Simulation summary

Formula	Space group	Case	Method	Remark	Highest-frequency Γ mode without LO–TO splitting [cm^-1]	observed
ordered In₀.₆Al₀.₄P₀.₄Sb₀.₆	R3m	on the lattice of In3Ga2P2Sb3	PET-OMAD-S (machine-learned potential)	without LO-TO splitting	340	-
ordered Cd₀.₇₅Zn₀.₂₅S₀.₂₅Te₀.₇₅	P3m1	-	BEEF-vdW	without LO-TO splitting	251	-
A-type gadolinium oxide	-	-2.4% biaxial strain in the (10-10) plane	PET-OMat-S (machine-learned potential)	without LO-TO splitting	472	unstrained Gd2O3 (Ia-3): highest zone-centre phonon 569 cm⁻¹ (powder, Raman)
C₂H₆Zn	P2₁/c	at 1.5 GPa	rVV10	without LO-TO splitting	3048	-
MoNi	Pmma	-	MACE-MPA-0 (machine-learned potential)	without LO-TO splitting	201	-
ScHgRbF₆	P312	-1.2% uniaxial strain along [11-20]	DFT (PBEsol)	without LO-TO splitting	470	-
cadmium orthosilicate	I4/mmm	on the lattice of Sr2SiO4	DFT (r2SCAN)	without LO-TO splitting	590	-
Ga₂ZrLuLa	I4̄m2	-	hybrid DFT (HSE06)	without LO-TO splitting	208	-
Cu₅Sb	C2/m	-	PET-MAD-S 1.6 (machine-learned potential)	without LO-TO splitting	209	-
Ga₂Ba₂O₅	C2/m	-	PET-OMAD-S (machine-learned potential)	without LO-TO splitting	624	-
HfLa₂MgO₆	R3̄	on the lattice of MgLa2GeO6	DFT (PBEsol)	without LO-TO splitting	818	-
cubic Heusler GaMn₃	-	-	DFT (PBEsol)	not the ground state; without LO-TO splitting	292	-